DFT results

PBEsol predicts that Co9MoTa2 [R3m] (-0.8% biaxial strain parallel to (0001)) has a calculated E_gap of 0.00 eV.

LAK predicts that Al4Ba [I4/mmm] (-0.75% uniaxial deformation along [001]) has a calculated E_gap of 0.00 eV.

Experiment gives Zr2Rh (I4/mcm) a band gap of 0 eV (a metal, no gap). AM05 predicts that Zr2Rh [I4/mcm] has a calculated E_gap of 0.00 eV.

Measurements on unstrained BaSe (Fm-3m) find a band gap of 3.58 eV. PBE predicts that rock-salt BaSe [Fm-3m] (+2.4% biaxial strain in the (001) plane, other dimensions held) has a calculated E_gap of 1.99 eV.